DFT results

HSE06 gives HgReCl6 (P312) a calculated least direct gap of 2.52 eV.
HSE06 predicts that Ba$_{2}$PoO$_{4}$ (Cmce) has a calculated least direct gap of 0.99 eV.
HSE06 gives hexagonal CsVCl3 (P63/mmc) a calculated least direct gap of 4.44 eV and a density of 3.34 g/cm³.
When LaBiFe2O6 (orthorhombic perovskite, Pnma) is measured, the band gap is 2.17 eV (ceramic, UV-Vis-NIR diffuse reflectance). HSE06 predicts that LaBiFe$_{2}$O$_{6}$ (R3) has a calculated least direct gap of 3.39 eV.
HSE06 predicts that AgNbI$_{6}$ (P$\bar{3}$1c) has a calculated least direct gap of 1.03 eV.
PBE gives Yb$_{2}$ScTaO$_{6}$ (P2$_{1}$/c) a calculated least direct gap of 0.35 eV.
r2SCAN+U+rVV10 predicts that Cs$_{3}$Mn$_{2}$F$_{9}$ (C2) has a calculated least direct gap of 1.55 eV.
HSE06 predicts that Hf$_{5}$N$_{4}$S$_{4}$ (P2/m) has a calculated least direct gap of 1.46 eV, a density of 8.47 g/cm³ and an energy above competing phases of 57 meV/atom.
HSE06 predicts that CeMgF$_{6}$ (P4$_{2}$/m) has a calculated least direct gap of 4.45 eV.
r2SCANh predicts that Ba$_{2}$BeH$_{6}$ (Fm$\bar{3}$m) has a calculated least direct gap of 3.33 eV and a density of 4.21 g/cm³.
HSE06 predicts that K$_{3}$CuAg$_{2}$P$_{2}$ (C2/m) has a calculated least direct gap of 1.99 eV, a density of 3.66 g/cm³ and an energy above competing phases of -2 meV/atom.
HSE06 gives La$_{2}$NiCoO$_{6}$ (P2$_{1}$/c) a calculated least direct gap of 2.37 eV and a density of 7.17 g/cm³.
r2SCAN+U gives K$_{2}$MnOF$_{4}$ (P4/mmm) a calculated least direct gap of 2.27 eV.
HSE06 predicts that RbCaBi (Pnma) has a calculated least direct gap of 1.32 eV.
HSEsol predicts that BeGaBS$_{4}$ (I$\bar{4}$) has a calculated least direct gap of 3.20 eV and a density of 3.22 g/cm³.
PBE gives NaAlS$_{2}$ (Pna2$_{1}$) a calculated least direct gap of 3.72 eV.
When SrNbO2N (alloy, I4/mcm) is measured, the band gap is 1.9 eV (optical absorption edge). r2SCANh predicts that SrNbO2N (Pmc21) has a calculated least direct gap of 2.67 eV, a density of 5.66 g/cm³ and an energy above competing phases of -41 meV/atom.
HSE06 predicts that TiPtPb (F-43m) has a calculated least direct gap of 2.00 eV.
r2SCAN0 predicts that K$_{3}$LuBr$_{6}$ (R3) has a calculated least direct gap of 6.85 eV, a density of 3.43 g/cm³ and an energy above competing phases of -4 meV/atom.
PBE predicts that Rb$_{2}$NiCl$_{6}$ (Fm$\bar{3}$m) has a calculated least direct gap of 0.68 eV.
r2SCAN+U predicts that MnRh2O4 (Fd-3m) has a calculated least direct gap of 1.31 eV.
r2SCAN predicts that MoB2O6 (P2) has a calculated least direct gap of 2.97 eV.
r2SCAN+rVV10 gives Na$_{2}$RuIrO$_{6}$ (P$\bar{1}$) a calculated least direct gap of 0.48 eV.
Experiment gives FeP4 (monoclinic, P21/c) a band gap of 0.32 eV (300 K, thermal gap, twice the resistivity activation energy, resistivity vs temperature). PBE gives β-FeP4 (C2/c) a calculated least direct gap of 0.91 eV.
r2SCAN+U gives Ti$_{2}$SiO$_{5}$ (I4$_{1}$/amd) a calculated least direct gap of 1.37 eV.
r2SCAN+U gives CuFe2(AsO4)2(OH)2 (P-1) a calculated least direct gap of 1.94 eV.
r2SCAN gives Tl$_{2}$VO$_{2}$(AsO$_{4}$) (Pmc2$_{1}$) a calculated least direct gap of 2.77 eV.
When KCuHfSe3 (P21/m) is measured, the band gap is 1.3 eV (powder, diffuse reflectance). HSE06 gives KCuHfSe3 (Cmcm) a calculated least direct gap of 1.16 eV and a calculated band gap with spin-orbit coupling of 1.06 eV.
HSE06 predicts that Lu3H2O3F (P42mc) has a calculated least direct gap of 5.33 eV.
In the lab, AgInO2 (R-3m) shows a smallest direct gap of 3.0 eV (3-layer polytype, powder, diffuse reflectance). HSE06 predicts that delafossite AgInO$_{2}$ has a calculated least direct gap of 2.54 eV, a density of 7.14 g/cm³ and an energy above competing phases of -30 meV/atom.
HSE06 gives KNaSO$_{4}$ (P$\bar{3}$m1) a calculated least direct gap of 7.28 eV.
r2SCAN predicts that Sr$_{2}$Ac$_{6}$O$_{11}$ (R$\bar{3}$m) has a calculated least direct gap of 4.11 eV.